{"compound": "MgZn2Se3", "space_group": "P-4m2", "method": "r2SCAN meta-GGA", "cell volume per atom [Å3/atom]": 23.9}
{"compound": "TaGe", "space_group": "P-6m2", "method": "vdW-DF3-opt2", "cell volume per atom [Å3/atom]": 16.7}
{"compound": "CoNiZn2", "space_group": "P4/mmm", "method": "HSE03", "cell volume per atom [Å3/atom]": 11.7}
{"compound": "MgZn2S3", "space_group": "I-4m2", "system": "P = 1 GPa", "method": "PET-OMat-S (machine-learned potential)", "cell volume per atom [Å3/atom]": 20.8}
{"compound": "La2Zn2PSbO2", "space_group": "P4mm", "system": "[100] axis strained uniaxially by +3%", "method": "DFT-LDA", "cell volume per atom [Å3/atom]": 18.9}
{"compound": "MgCd2ZnO4", "space_group": "Pm", "method": "HSE06 hybrid DFT", "cell volume per atom [Å3/atom]": 13.9}
{"compound": "Pt10SnGe", "space_group": "P-1", "method": "r2SCAN+SOC", "cell volume per atom [Å3/atom]": 15.6}
{"compound": "HfIn3N4", "space_group": "Pm-3m", "method": "GGA-PBEsol", "cell volume per atom [Å3/atom]": 12.7}
{"compound": "La2Co3Ge", "space_group": "R-3m", "method": "GGA-PBEsol", "cell volume per atom [Å3/atom]": 16.3}
{"compound": "Ge2N2O", "space_group": "Imm2", "system": "+0.8% biaxial strain in the (001) plane", "method": "GGA-PBEsol", "cell volume per atom [Å3/atom]": 14.0, "lab value": "unstrained Ge2N2O (Cmc21): volume 13.68 Å³/atom (diffraction)"}
{"compound": "RuAl5", "space_group": "Pmmm", "method": "r2SCAN+SOC", "cell volume per atom [Å3/atom]": 14.9}
{"compound": "WSiC2", "space_group": "P63mc", "method": "r2SCAN meta-GGA", "cell volume per atom [Å3/atom]": 11.6}